First-principles data

Hf1 Ir2 Sc1 (P4/mmm, No. 123) by MS1 => average volume per atom 16.9 Å³ per atom
In3 Sc1 (I4/mmm, No. 139) by DFT (r2SCAN) => intrinsic resistivity at 300 K 15.1 μΩ-cm
Ag3 S1 Se3 Ta1 (R3m, No. 160) by r2SCAN+D3(BJ)-ATM => ε(0) 5.4
brownmillerite Sr2In2O5 (Ima2, No. 46), +1.6% uniaxial strain along [100] by DFT (r2SCAN) => energy difference ΔE with respect to the unstrained lattice 1.306 meV/atom, uniaxial stress σ (positive in tension) 1.678 GPa
Cu2GeTe3 (Imm2) by HISS => average DOS within approximately ±0.2 eV of the Fermi level 0.044 states/eV per atom
K1 Li1 O1 (F-43m, No. 216) by RPA@r2SCAN => ΔEf -1.20 eV atom⁻¹
Au1 Ca2 I1 O2 (R-3m, No. 166) by DFT-PBEsol => isotropically averaged refractive index n(λ → ∞) 2.186, optical anisotropy Δn (ne − no) -0.023
Mg2 Pd3 Sc1 (P4/mmm, No. 123), +1.5% uniaxial strain along [110] by PET-OMAD-S (machine-learned potential) => energy difference ΔE with respect to the unstrained lattice 0.954 meV/atom, uniaxial stress σ (positive in tension) 1.367 GPa
Ga1 Ir2 Zn1 (Fm-3m, No. 225) by AM05 => lowest Γ-point phonon frequency excluding acoustic modes (imaginary reported as negative) 140.0 cm⁻¹
Bi1 Ga1 In4 P4 (Imm2, No. 44) by hybrid DFT (HSE06) => lowest Γ-point phonon frequency excluding acoustic modes (imaginary reported as negative) 26.17 cm⁻¹
trirutile ZnTa2O6, +3% uniaxial strain along [001], other dimensions held by DFT-PBEsol => energy difference ΔE with respect to the unstrained lattice 11.47 meV/atom, uniaxial stress σ (positive in tension) 10.38 GPa
Bi1 Mn1 Ru2 (Fm-3m, No. 225) by hybrid DFT (HSE06) => C44 103.4 GPa, largest atomic spin magnetic moment 4.242 μB, ν_VRH 0.277, longitudinal sound velocity vl (polycrystalline) 5.081 km s⁻¹, shear sound speed (polycrystalline) 2.824 km s⁻¹, elastic-constant Debye temperature TD 373.1 K
Mo1 Ni1 Ti2 (P4/mmm, No. 123) by hybrid DFT (HSE06) => ΔEf -0.24 eV atom⁻¹
Br2 Cl1 Cs3 I3 K3 (Cm, No. 8) by DFT (LDA) (remark: doubtful: it includes the strain energy of another functional's geometry) => ΔEf -1.89 eV atom⁻¹
Pb5Se4Te (Immm) by PET-OMat-S (machine-learned potential) => Hill shear modulus 20.86 GPa, VRH Young's modulus 53.81 GPa, ν_VRH 0.290, longitudinal sound velocity vl (polycrystalline) 2.987 km s⁻¹, shear sound speed (polycrystalline) 1.625 km s⁻¹, elastic-constant Debye temperature TD 171.6 K
Hg1 Mo1 O4 (C2/c, No. 15), +2.4% biaxial strain in the (100) plane, other dimensions held by DFT-PBEsol => lowest Γ-point phonon frequency excluding acoustic modes (imaginary reported as negative) 55.90 cm⁻¹, direction-averaged optical dielectric constant 5.291, isotropically averaged refractive index n(λ → ∞) 2.300
Ru2 V1 Zn1 (P4/mmm, No. 123) by PET-OMAD-S (machine-learned potential) => average volume per atom 13.1 Å³ per atom
Al1 In2 N5 Y2 (R-3m, No. 166), +1.5% shear strain between [0001] and [11-20] by DFT-PBEsol (remark: without LO-TO splitting) => maximum zone-center phonon frequency (no LO-TO splitting) 623 cm⁻¹
zinc-blende ZnS (F-43m, No. 216), +3% shear strain between [110] and [001] by PET-OMAD-S (machine-learned potential) => lattice thermal conductivity (κxx + κyy + κzz)/3 at 300 K 39.74 W/(m·K), directionally averaged lattice thermal conductivity at 300 K without isotope scattering 45.73 W/(m·K) [measured: unstrained ZnS (zincblende, F-43m): thermal conductivity 0.26 W/(cm K) (300 K)]
N4 Sn3 (R-3m, No. 166) by hybrid DFT (HSE06) => theoretical smallest valence-to-conduction band gap at the same k-point 1.262 eV, directional harmonic mean hole mass ⟨1/mh*⟩⁻¹ 0.307 m_0 [measured: N4 Sn3 (γ, spinel, Fd-3m): band gap 1.55 eV]
In5ScN6 (P31m) by HSE12+SOC => theoretical smallest valence-to-conduction band gap at the same k-point 1.996 eV, directional harmonic mean hole mass ⟨1/mh*⟩⁻¹ 0.655 m_0
LiGaTe2 (P3m1), on the lattice of LiAlTe2 by PBEsol+D3(BJ) => average DOS within approximately ±0.2 eV of the Fermi level 0.219 states/eV per atom, average vF 3.618 10⁵ m/s
alpha-Ge3N4, +3.6% biaxial strain in the (11-20) plane, other dimensions held by DFT-PBEsol => lowest Γ-point phonon frequency excluding acoustic modes (imaginary reported as negative) 117.7 cm⁻¹, direction-averaged optical dielectric constant 5.625, isotropically averaged refractive index n(λ → ∞) 2.372 [measured: unstrained Ge3N4 (Fd-3m): refractive index 2.4 (Brillouin scattering combined with laser ultrasonics)]
Be1 Ge1 N2 (I-42d, No. 122) by DFT (r2SCAN) => directional harmonic mean hole mass ⟨1/mh*⟩⁻¹ 0.524 m_0